Computed values

SrAl2S4 (I422) was studied in r2SCAN+D3(BJ)-ATM, where its calculated smallest direct gap equals 4.412 eV.
Within HSEsol+SOC, BaCaAs2 (P-6m2) (+2% uniaxial strain along [1-100], other dimensions held) is found to have a calculated smallest direct gap of 1.088 eV, an energy relative to the unstrained cell of 3.007 meV/atom and a uniaxial stress, positive in tension of 1.554 GPa.
LaSeO3F (P-1) was studied in HSE06, where its calculated smallest direct gap equals 5.792 eV.
Within r2SCAN+D4, ordered Ba0.8Sr0.2Te (R-3m) (uniaxially strained by +3.6% along [0001]) is found to have a calculated smallest direct gap of 2.349 eV.
Within WC, bismuth tantalate (BiTaO4) (I4_1/a) is found to have a calculated smallest direct gap of 3.489 eV. As measured, BiTaO4 (P-1) has a band gap of 3.06 eV (powder, UV-vis diffuse reflectance).
Within DD-r2SCANH, As2Na2Th (P-3m1) (with the lattice vectors of Na2ThP2) is found to have a calculated smallest direct gap of 2.409 eV.
Within HSE06, AgBSe2 (Cc) (2 GPa) is found to have a calculated smallest direct gap of 2.149 eV.
HP1-silicon disulfide was studied in r²SCAN, where its calculated smallest direct gap equals 3.817 eV.